Simulation summary

- (NH4)3RbSn4Cl12 [P1, no. 1]: DFT-HSE06 calculated lowest direct bandgap 4.03 eV, calculated band-gap energy (incl. SOC) 3.86 eV
- Sr4WO7 [P21]: DFT-HSE06 calculated lowest direct bandgap 4.41 eV, density 5.74 g/cm^3, energy relative to competing phases 30 meV per atom
- Al2Se3 [Cc, no. 9]: DFT-HSE06 calculated lowest direct bandgap 3.06 eV, density 3.82 g/cm^3, energy relative to competing phases 18 meV per atom [expt.: band gap = 3.1 eV (α, monoclinic), density = 3.91 g/cm³ (monoclinic)]
- Al3H6B2C3P5O20 [P21, no. 4]: DFT-HSE06 calculated lowest direct bandgap 6.73 eV, energy relative to competing phases 24 meV per atom
- LiLaMo6Se6S2 [P1, no. 1]: DFT-HSE06 calculated lowest direct bandgap 1.65 eV
- Al3O3N [R-3m]: DFT-HSE06 calculated lowest direct bandgap 5.86 eV
- MgGa2Se4 [R-3m, no. 166]: HSE06+D3 calculated lowest direct bandgap 1.37 eV, calculated band-gap energy (incl. SOC) 1.23 eV, density 4.92 g/cm^3, energy relative to competing phases 9 meV per atom [expt.: band gap = 2.2 eV (290 K, optical absorption)]
- 2H-CuScO2 [P63/mmc]: DFT-HSE06 calculated lowest direct bandgap 3.75 eV [expt.: CuScO2 (3-layer polytype, R-3m): optical gap = 3.88 eV (powder, UV-vis absorption spectra)]
- Rb2CO3 [P21/c, no. 14]: DFT-HSE06 calculated lowest direct bandgap 5.61 eV, calculated band-gap energy (incl. SOC) 5.60 eV
- WS2 [P-62c]: DFT-HSE06 calculated lowest direct bandgap 1.97 eV [expt.: WS2 (P63/mmc): smallest direct gap = 1.98 eV (300 K, A exciton transition energy, exciton binding not added)]
- MgBeTe2 [I-42d, no. 122]: DFT-HSE06 calculated lowest direct bandgap 2.85 eV, calculated band-gap energy (incl. SOC) 2.57 eV
- CsAs3O6 [P21, no. 4]: DFT-HSE06 calculated lowest direct bandgap 5.06 eV, calculated band-gap energy (incl. SOC) 4.94 eV, density 3.36 g/cm^3, energy relative to competing phases 14 meV per atom